DFT-r2SCAN predicts that LaCu2AsP [Cmcm] has a unit-cell parameter a of 5.643 angstrom, a b-axis lattice constant of 11.29 angstrom, a unit-cell edge length c of 5.610 angstrom, a density of 6.913 g/cm³ and an average nearest-neighbor distance ⟨d_NN⟩ of 2.528 angstrom.
DFT-PBEsol gives CoPt4Cu3 [I4/mmm] a unit-cell parameter a of 3.854 angstrom, a unit-cell edge length c of 14.23 angstrom, a density of 16.18 g/cm³ and an average nearest-neighbor distance ⟨d_NN⟩ of 2.615 angstrom.
DFT-HSE06 predicts that SrNiBr6 [R-3] has a unit-cell parameter a of 6.666 angstrom, a unit-cell edge length c of 18.59 angstrom, a density of 4.358 g/cm³ and an average nearest-neighbor distance ⟨d_NN⟩ of 2.475 angstrom.
DFT-r2SCAN gives Sc2Ni3 [Cmce] a unit-cell parameter a of 4.931 angstrom, a b-axis lattice constant of 8.386 angstrom, a unit-cell edge length c of 7.224 angstrom, a density of 5.915 g/cm³ and an average nearest-neighbor distance ⟨d_NN⟩ of 2.451 angstrom.
DFT-r2SCAN predicts that Ba2SnIn [Cm] (uniaxial [100] strain of -3%) has a unit-cell parameter a of 8.101 angstrom, a b-axis lattice constant of 4.871 angstrom, a unit-cell edge length c of 9.804 angstrom, a density of 4.536 g/cm³, an average nearest-neighbor distance ⟨d_NN⟩ of 3.162 angstrom and a d_min(In–first shell) of 2.894 angstrom.
DFT-PBEsol predicts that Hf2ZrCo3 [P4/mmm] has a unit-cell parameter a of 3.111 angstrom, a unit-cell edge length c of 9.393 angstrom, a density of 11.42 g/cm³ and an average nearest-neighbor distance ⟨d_NN⟩ of 2.681 angstrom.
DFT-PBEsol predicts that ScTi2Fe3 [P4/mmm] has a unit-cell parameter a of 2.951 angstrom, a unit-cell edge length c of 8.965 angstrom, a density of 6.555 g/cm³ and an average nearest-neighbor distance ⟨d_NN⟩ of 2.529 angstrom.
DFT-r2SCAN gives VCo3 [P63/mmc] (+3% biaxial strain in the (0001) plane) a unit-cell parameter a of 5.071 angstrom, a unit-cell edge length c of 11.82 angstrom, a density of 8.616 g/cm³, an average nearest-neighbor distance ⟨d_NN⟩ of 2.436 angstrom, a d_min(V–first shell) of 2.426 angstrom and a maximum distance from V to its first-shell neighbors of 2.537 angstrom. Experimentally, unstrained VCo3 (P63/mmc) has a = 5.032, c = 12.27 Å (diffraction).
DFT-r2SCAN predicts that Cu6Si [R-3m] has a unit-cell parameter a of 4.030 angstrom, a unit-cell edge length c of 17.28 angstrom, a density of 8.390 g/cm³ and an average nearest-neighbor distance ⟨d_NN⟩ of 2.439 angstrom.
DFT-r2SCAN predicts that Nb5Si3 [I4/mcm] has a unit-cell parameter a of 6.586 angstrom, a unit-cell edge length c of 11.88 angstrom, a density of 7.073 g/cm³, an average nearest-neighbor distance ⟨d_NN⟩ of 2.565 angstrom, a d_min(Nb–first shell) of 2.588 angstrom and a maximum distance from Nb to its first-shell neighbors of 3.256 angstrom. Measurements on it find a = 6.57, c = 11.881 Å (tetragonal) and a density of 7.2 g/cm³ (α).
DFT-r2SCAN gives Sc4TiNi5 [P4/mmm] a unit-cell parameter a of 3.102 angstrom, a unit-cell edge length c of 15.79 angstrom, a density of 5.695 g/cm³ and an average nearest-neighbor distance ⟨d_NN⟩ of 2.668 angstrom.
r2SCAN+D3(BJ) predicts that montroydite (HgO) [Pnma] (uniaxial [100] strain of +0.75%) has a unit-cell parameter a of 6.737 angstrom, a b-axis lattice constant of 5.478 angstrom, a unit-cell edge length c of 3.519 angstrom, a density of 11.08 g/cm³, an average nearest-neighbor distance ⟨d_NN⟩ of 2.058 angstrom and a d_min(O–first shell) of 2.058 angstrom. As measured, HgO (Pnma) has a = 6.613, b = 5.521, c = 3.522 Å (diffraction, on the paper's own axes). As measured, unstrained HgO (montroydite, orthorhombic, Pnma) has a density of 11.14 g/cm³.
DFT-r2SCAN predicts that La3Pd4Cu4 [Immm] has a unit-cell parameter a of 4.247 angstrom, a b-axis lattice constant of 7.044 angstrom, a unit-cell edge length c of 14.33 angstrom, a density of 8.495 g/cm³, an average nearest-neighbor distance ⟨d_NN⟩ of 2.696 angstrom and a d_min(La–first shell) of 3.009 angstrom.
DFT-HSE06 gives BaZrTi2O7 [C2] a unit-cell parameter a of 7.516 angstrom, a b-axis lattice constant of 9.119 angstrom, a unit-cell edge length c of 4.984 angstrom, a density of 4.308 g/cm³, an average nearest-neighbor distance ⟨d_NN⟩ of 1.897 angstrom and a β (conventional cell) of 100.1 °.
HSE06+D3 predicts that C2H6Hg [P21/c] (at 2 GPa) has a unit-cell parameter a of 7.020 angstrom, a b-axis lattice constant of 7.686 angstrom, a unit-cell edge length c of 7.144 angstrom, a density of 4.482 g/cm³, an average nearest-neighbor distance ⟨d_NN⟩ of 1.201 angstrom and a d_min(H–first shell) of 1.086 angstrom.
DFT-r2SCAN predicts that CaPdCuGa2 [I-4m2] (at 7.5 GPa) has a unit-cell parameter a of 4.036 angstrom, a unit-cell edge length c of 10.38 angstrom, a density of 6.865 g/cm³, an average nearest-neighbor distance ⟨d_NN⟩ of 2.570 angstrom, a d_min(Pd–first shell) of 2.435 angstrom and a maximum distance from Pd to its first-shell neighbors of 2.435 angstrom.
DFT-r2SCAN predicts that Zr4Ir2Co [R-3m] has a unit-cell parameter a of 4.588 angstrom, a unit-cell edge length c of 22.32 angstrom, a density of 9.897 g/cm³, an average nearest-neighbor distance ⟨d_NN⟩ of 2.790 angstrom, a d_min(Zr–first shell) of 2.783 angstrom and a maximum distance from Zr to its first-shell neighbors of 2.828 angstrom.
r2SCAN+D3(BJ) gives NbSn3S3Se5 [P3m1] (at 1 GPa) a unit-cell parameter a of 3.598 angstrom, a unit-cell edge length c of 24.54 angstrom, a density of 5.676 g/cm³, an average nearest-neighbor distance ⟨d_NN⟩ of 2.649 angstrom and an avg. NN distance at the Sn site (6 neighbors) of 2.661 angstrom.
r2SCAN+D3(BJ) predicts that TaMoReSe6 [Cm] has a unit-cell parameter a of 13.17 angstrom, a b-axis lattice constant of 3.326 angstrom, a unit-cell edge length c of 10.04 angstrom, a density of 8.329 g/cm³, an average nearest-neighbor distance ⟨d_NN⟩ of 2.525 angstrom and a β (conventional cell) of 121.9 °.
DFT-r2SCAN gives Lu3ScO6 [R-3] a unit-cell parameter a of 9.298 angstrom, a unit-cell edge length c of 10.81 angstrom, a density of 8.195 g/cm³ and an average nearest-neighbor distance ⟨d_NN⟩ of 2.133 angstrom.
DFT-r2SCAN predicts that MgCu2ZnO4 [Pmm2] (Pmm2 atomic arrangement with 67% mixed pairs) has a unit-cell parameter a of 3.759 angstrom, a b-axis lattice constant of 4.066 angstrom, a unit-cell edge length c of 5.630 angstrom, a density of 5.419 g/cm³ and an average nearest-neighbor distance ⟨d_NN⟩ of 1.991 angstrom.
r2SCAN+D3(BJ) predicts that C18H8B2N4O4 [P-1] (at 1 GPa) has a unit-cell parameter a of 5.628 angstrom, a b-axis lattice constant of 5.819 angstrom, a unit-cell edge length c of 12.32 angstrom, a density of 1.633 g/cm³, an average nearest-neighbor distance ⟨d_NN⟩ of 1.194 angstrom and a d_min(H–first shell) of 1.078 angstrom. As measured, C18H8B2N4O4 (P-1) has a = 5.962, b = 6.024, c = 12.686 Å (single crystal, 173 K, single-crystal X-ray diffraction, on the paper's own axes).
DFT-PBEsol predicts that CrZn3Se4 [P-43m] (ferromagnetic order) has a unit-cell parameter a of 5.629 angstrom, a density of 5.252 g/cm³ and an average nearest-neighbor distance ⟨d_NN⟩ of 2.477 angstrom.
DFT-r2SCAN predicts that D022 TaPd3 (at 10 GPa) has a unit-cell parameter a of 3.851 angstrom, a unit-cell edge length c of 7.909 angstrom, a density of 14.16 g/cm³, an average nearest-neighbor distance ⟨d_NN⟩ of 2.723 angstrom, a d_min(Ta–first shell) of 2.723 angstrom and a maximum distance from Ta to its first-shell neighbors of 2.760 angstrom. When TaPd3 (D022, I4/mmm) at ambient pressure is measured, a = 3.88, c = 7.978 Å.
DFT-r2SCAN gives Ta4VW [Pmmm] a unit-cell parameter a of 3.225 angstrom, a b-axis lattice constant of 6.454 angstrom, a unit-cell edge length c of 9.757 angstrom, a density of 15.67 g/cm³ and an average nearest-neighbor distance ⟨d_NN⟩ of 2.774 angstrom.
DFT-HSE06 predicts that CsKI2O6 [Pm] ((001) plane strained biaxially by -0.75%) has a unit-cell parameter a of 4.545 angstrom, a b-axis lattice constant of 6.440 angstrom, a unit-cell edge length c of 6.622 angstrom, a density of 4.472 g/cm³, an average nearest-neighbor distance ⟨d_NN⟩ of 2.049 angstrom and a d_min(K–first shell) of 2.924 angstrom.
r2SCAN+D3(BJ) predicts that C12H16Cl4N2O6Pt [P-1] has a unit-cell parameter a of 6.897 angstrom, a b-axis lattice constant of 8.447 angstrom, a unit-cell edge length c of 8.768 angstrom, a density of 2.303 g/cm³, an average nearest-neighbor distance ⟨d_NN⟩ of 1.231 angstrom and a d_min(C–first shell) of 1.080 angstrom. In experiments on it, a = 6.955, b = 8.519, c = 8.979 Å (173 K, X-ray diffraction, on the paper's own axes).
HSE06+D3 gives Kr [Im-3m] (at 2 GPa) a unit-cell parameter a of 4.250 angstrom, a density of 3.625 g/cm³, an average nearest-neighbor distance ⟨d_NN⟩ of 3.681 angstrom, a d_min(Kr–first shell) of 3.681 angstrom, a maximum distance from Kr to its first-shell neighbors of 3.681 angstrom and a ΔV/V_0 of -30.90 %. In the lab, Kr (solid, Fm-3m) at ambient pressure shows a density of 3.07 g/cm³ (solidified gas).
DFT-PBEsol predicts that CoPt2Ni9 [P-3m1] has a unit-cell parameter a of 5.038 angstrom, a unit-cell edge length c of 6.159 angstrom, a density of 11.99 g/cm³, an average nearest-neighbor distance ⟨d_NN⟩ of 2.480 angstrom, a d_min(Co–first shell) of 2.465 angstrom and a maximum distance from Co to its first-shell neighbors of 2.519 angstrom.
DFT-r2SCAN gives VMo2NbO8 [P2/m] ((100) plane strained biaxially by +1%) a unit-cell parameter a of 4.768 angstrom, a b-axis lattice constant of 2.826 angstrom, a unit-cell edge length c of 9.740 angstrom, a density of 5.868 g/cm³, an average nearest-neighbor distance ⟨d_NN⟩ of 1.962 angstrom and a d_min(O–first shell) of 1.923 angstrom.
r2SCAN+rVV10 predicts that Mo2O2ICl7 [P1] (at 0.5 GPa) has a unit-cell parameter a of 6.209 angstrom, a b-axis lattice constant of 6.411 angstrom, a unit-cell edge length c of 7.899 angstrom, a density of 3.542 g/cm³, an average nearest-neighbor distance ⟨d_NN⟩ of 2.130 angstrom and a d_min(Cl–first shell) of 2.289 angstrom.
DFT-r2SCAN gives Ag2HgSiSe2Te2 [Pm] a unit-cell parameter a of 7.434 angstrom, a b-axis lattice constant of 8.641 angstrom, a unit-cell edge length c of 7.544 angstrom, a density of 6.240 g/cm³, an average nearest-neighbor distance ⟨d_NN⟩ of 2.498 angstrom and a β (conventional cell) of 109.6 °.